Calculated properties

Formula & Symmetry & Case & Theory & Remark & Result & observed \\
\hline
triclinic Bi2Si3O8Br & P1, no. 1 & mid pair & HSE06 hybrid DFT & - & calculated width of the largest electronic gap close to E_F 3.207 eV; calculated HOMO-LUMO energy gap ΔE_HL 1.665 eV & - \\
cubic ThRhSb & F-43m, no. 216 & neutral Th vacancy defect, 24-atom simulation cell & HSE06 hybrid DFT & - & calculated width of the largest electronic gap close to E_F 0.796 eV; calculated HOMO-LUMO energy gap ΔE_HL 0.000 eV & - \\
monoclinic dipotassium cyanamide (K2CN2) & C2/m, no. 12 & - & r2SCAN+rVV10 & - & calculated width of the largest electronic gap close to E_F 3.903 eV; calculated HOMO-LUMO energy gap ΔE_HL 3.903 eV & - \\
Hg3ZrSe2Cl6 & P21/c & Ga substituting for Hg (site 1 of 2), 16.7% Ga & DFT-LDA & doubtful: the moment doesn't fit the electron count, so bands are partly filled on this k-mesh & calculated width of the largest electronic gap close to E_F 1.598 eV; calculated HOMO-LUMO energy gap ΔE_HL 0.000 eV & - \\
HfZrS2Se2 & P21/m & neutral Zr-on-Hf antisite, 24-atom cell & HSE06+D3 & - & calculated width of the largest electronic gap close to E_F 1.329 eV; calculated HOMO-LUMO energy gap ΔE_HL 1.329 eV & - \\
tetragonal Cs2Ag2TiS4 & P42/mcm, no. 132 & Nb substitutional on Ti, substituted fraction x = 1/4 & HSE06 hybrid DFT & - & calculated width of the largest electronic gap close to E_F 1.518 eV; calculated HOMO-LUMO energy gap ΔE_HL 0.821 eV; total spin moment per cell 1 μ_B; maximum atom-resolved spin moment 0.621 μ_B & undoped Cs2Ag2TiS4 (P42/mcm): optical gap 2.44 eV (at an unstated temperature, from optical measurements) \\
monoclinic hafnium(IV) oxide & P21/c, no. 14 & As substitutional on O (3-fold site), substituted fraction x = 1/16 & r2SCAN meta-GGA & doubtful & calculated width of the largest electronic gap close to E_F 1.538 eV & undoped HfO2 (monoclinic, P21/c): band gap 6.0 eV (approximate) \\
orthorhombic GaAl7N8 & Fmm2, no. 42 & neutral Ga-on-Al antisite defect (site 3 of 4), 64-atom simulation cell & HSE06 hybrid DFT & - & calculated width of the largest electronic gap close to E_F 4.311 eV; calculated HOMO-LUMO energy gap ΔE_HL 4.311 eV & - \\
wurtzite-derived Zn3MoN4 & - & W substitutional on Mo, substituted fraction x = 1/4 & HISS+SOC & - & calculated width of the largest electronic gap close to E_F 4.038 eV; calculated HOMO-LUMO energy gap ΔE_HL 4.038 eV & - \\
orthorhombic Y3TaO7 & Cmcm, no. 63 & - & r2SCAN meta-GGA & - & calculated width of the largest electronic gap close to E_F 4.065 eV; calculated HOMO-LUMO energy gap ΔE_HL 4.065 eV & - \\
hexagonal GeSb4Te7 & P-3m1 & Al substituting for Sb (site 2 of 2), 1 in 16 & PBE0 & - & calculated width of the largest electronic gap close to E_F 1.144 eV; calculated HOMO-LUMO energy gap ΔE_HL 1.144 eV & GeSb4Te7 (amorphous): optical gap 0.5 eV (film, optical transmission) \\
tetragonal CsKCl2F2 & I4mm, no. 107 & Rb substitutional on Cs, substituted fraction x = 1/5 & HSE06 hybrid DFT & - & calculated width of the largest electronic gap close to E_F 4.677 eV; calculated HOMO-LUMO energy gap ΔE_HL 4.677 eV & - \\
SnZnSe2 & P63mc & neutral Sn vacancy, 32-atom cell & r2SCAN+D3(BJ)+SOC & - & calculated width of the largest electronic gap close to E_F 0.703 eV; calculated HOMO-LUMO energy gap ΔE_HL 0.000 eV & - \\
hexagonal Ga3AlSe4 & P63mc, no. 186 & neutral Se vacancy defect (site 3 of 4), 48-atom simulation cell & HSE06+D3(BJ) & - & calculated width of the largest electronic gap close to E_F 0.909 eV; calculated HOMO-LUMO energy gap ΔE_HL 0.909 eV & - \\
Te2As2Se & - & neutral As vacancy in a sheet, 60-atom cell & WC & doubtful: the cells may differ in a second way, such as a distortion that only some of them made, so their differences needn't come from the stated change & calculated width of the largest electronic gap close to E_F 0.926 eV & - \\
ZrS3 & P21/m & - & DFT-LDA & - & calculated width of the largest electronic gap close to E_F 0.900 eV; calculated HOMO-LUMO energy gap ΔE_HL 0.900 eV & optical gap 2.17 eV (monoclinic, single crystal, optical transmission) \\